Benchmark for KCo2As2 (I4/mmm)

Lattice constant c. In the lab it is 13.573 Å (ThCr2Si2-type tetragonal, single crystal, 300 K, single-crystal x-ray diffraction) and 13.563 Å (ThCr2Si2-type tetragonal, 295 K, powder x-ray diffraction). Calculations give 13.67 Å with DFT-r2SCAN.

Debye temperature. Experiment gives 220 K (single crystal, calorimetric, T³ term of heat capacity). Calculations give 318 K with DFT-r2SCAN.

Lattice constant a. Experiment gives 3.809 Å (ThCr2Si2-type tetragonal, single crystal, 150 K, single-crystal x-ray diffraction). Calculations give 3.739 Å with DFT-r2SCAN.